First-principles data

At the HSE06 level, CsSbF6 (caesium hexafluoroantimonate) [R-3m, no. 166] shows a theoretical band gap of 7.74 eV. According to r2SCAN, Ta6V3Ni3C2 [Imm2, no. 44] has a nearest neighbours (Ta–C) of 2.14 Å, a nearest neighbours (V–Ni) of 2.38 Å and a nearest neighbours (V–V) of 2.52 Å. At the r2SCAN+U level, BaSrNbWO6 [F-43m, no. 216] shows a theoretical band gap of 0.67 eV. At the r2SCAN level, Sc3HfCu4 [R-3m] shows a states at the Fermi level per eV per atom of its element (Sc 3d) of 0.76, a states at the Fermi level per eV per atom of its element (Hf 5d) of 1.19 and a states at the Fermi level per eV per atom of its element (Cu 3d) of 0.12. According to r2SCAN+U, Ac2AlVO6 [C2/m, no. 12] has a volume of 12.1 Å³ per atom. According to r2SCAN, Y2In3Ga2 [Cmmm, no. 65] has a mean Bader basin volume (Y) of 17.4 Å³, a mean Bader basin volume (In) of 28.4 Å³ and a mean Bader basin volume (Ga) of 23.4 Å³. At the r2SCAN level, Sc7Fe2Te2 [Imm2] shows a bulk modulus of 70 GPa. At the HSE06 level, C13H13F3O3S [Cc, no. 9] shows a theoretical least direct gap of 4.93 eV and a theoretical band gap with spin-orbit coupling of 4.89 eV. At the r2SCAN level, Sc6SnSi2Se3 [C2/m, no. 12] shows a formation energy of -1.28 eV per atom. At the r2SCAN+rVV10 shifted to the HSE06 gap level, Ba2BiI [R-3m, no. 166] shows a refractive index at 589 nm (across c) of 3.02 and a refractive index at 589 nm (along c) of 2.98. At the r2SCAN level, Sc3Pd2Al3 [P-62m, no. 189] shows a states at the Fermi level of 0.60 per eV per atom. According to r2SCAN+rVV10, Ba6GeO2 [C2/m] has a resistivity times mean free path along worst axis of 256 ×10⁻¹⁶ Ω m² and a spin polarisation of current of 79 %. At the r2SCAN level, NbCoIrGa [I-4m2, no. 119] (remark: metallic, and in good metals electrons carry most of the heat) shows a bulk over shear modulus of 2.87, a longitudinal sound speed of 5.36 km/s, a transverse sound speed of 2.62 km/s, a mean sound speed of 2.94 km/s, a Debye temperature of 363 K and a minimum lattice thermal conductivity of 1.0 W/(m K). At the r2SCAN level, Rb2SiTe3O12 [R-3m, no. 166] shows a distance to the next valence band of 0.22 eV. At the r2SCAN level, SrMn3P2 [C2/m, no. 12] shows a states at the Fermi level per eV per atom of its element (Sr 4d) of 0.22, a states at the Fermi level per eV per atom of its element (Mn 3d) of 0.44 and a states at the Fermi level per eV per atom of its element (P 3p) of 0.072. At the r2SCAN level, Mg2SiS4 [I-42m, no. 121] shows a volume of 23.4 Å³ per atom. According to r2SCAN, Sc6RhIn3 [P21/m, no. 11] has a volume of 21.6 Å³ per atom. According to r2SCAN, NbW5Mo2 [I4/mmm, no. 139] has an electrons per atom (filled shells, Nb 4d) of 4.3, a band centre from the Fermi level (filled shells, Nb 4d) of -2.79 eV, an electrons per atom (filled shells, W 5d) of 4.9, a band centre from the Fermi level (filled shells, W 5d) of -2.89 eV, an electrons per atom (filled shells, Mo 4d) of 5.2 and a band centre from the Fermi level (filled shells, Mo 4d) of -2.94 eV. At the r2SCAN level, Ba3Ag2In3 [C2/m, no. 12] shows an absorption of a small sphere in water (400 to 700 nm) of 34 μm²/μm³ and an absorption of a small sphere in water (700 to 1350 nm) of 6.1 μm²/μm³. At the r2SCAN level, SrSc2Ir9 [R-3m, no. 166] shows a mean Bader charge (Sr) of 1.36 e, a mean Bader charge (Sc) of 1.72 e and a mean Bader charge (Ir) of -0.53 e. According to r2SCAN+U, CuZn11Mo12O48 [P1] has a nearest neighbours (Mo–O) of 1.72 Å, a nearest neighbours (Cu–O) of 1.91 Å and a nearest neighbours (Zn–O) of 1.93 Å. At the r2SCAN level, Sc2MnSi2 [P4/mbm] shows a plasma frequency of 2.63 eV, a rms Fermi velocity of 3.24 ×10⁵ m/s, a resistivity times mean free path of 24.5 ×10⁻¹⁶ Ω m², a lowest plasma frequency of 2.62 eV, a highest plasma frequency of 2.65 eV and a resistivity times mean free path along best axis of 22.4 ×10⁻¹⁶ Ω m². At the r2SCAN level, Sr2ZnPtO6 [R-3, no. 148] shows a plasma frequency of 1.47 eV, a rms Fermi velocity of 1.72 ×10⁵ m/s, a resistivity times mean free path of 42.8 ×10⁻¹⁶ Ω m², a lowest plasma frequency of 1.37 eV, a highest plasma frequency of 1.65 eV and a resistivity times mean free path along best axis of 34.3 ×10⁻¹⁶ Ω m². According to r2SCAN+rVV10, Cs3U3SnSe8 [R-3m] has a magnetisation of 0.16 T and a spin polarisation at Fermi level of 100 %. According to HSE06, YAgGe [F-43m] has a theoretical band gap of 0.00 eV. At the r2SCAN+rVV10 level, RbGaGeSe3 [Cmcm, no. 63] shows a volume of 27.3 Å³ per atom. At the r2SCAN level, Nd2ZrSe5 [Pnma, no. 62] shows an electron effective mass of 0.68 electron masses. According to HSE06, ordered AgGe0.5Si0.5Se2 [Pmn21, no. 31] has a theoretical least direct gap of 2.21 eV and a theoretical band gap with spin-orbit coupling of 1.90 eV. At the r2SCAN+rVV10 level, BaSrOSe [Pca21, no. 29] shows a field gradient Vzz (Se) of 2.88 ×10²¹ V/m² and a field gradient's asymmetry (Se) of 0.63. According to r2SCAN, Ti3Zn [Pmmn] has an interband ε2 (0.5 eV) of 70, an interband ε2 (0.75 eV) of 48, an interband ε2 (1 eV) of 44, an interband ε2 (1.25 eV) of 39, an interband ε2 (1.5 eV) of 30 and an interband ε2 (2 eV) of 25. According to r2SCAN, U2Mo3Si4 [P21/c] has an elastic constant (C11) of 257 GPa, an elastic constant (C12) of 127 GPa, an elastic constant (C13) of 99.8 GPa, an elastic constant (C22) of 271 GPa, an elastic constant (C23) of 89.8 GPa and an elastic constant (C33) of 310 GPa. According to r2SCAN, Mn5SiC [Cmcm, no. 63] has a magnetic moment of 0.76 μB per atom. As measured, Mn5SiC (Cmc21) has a net moment of 0.3 μB/atom (at 3 K, by magnetisation measurements, on a powder).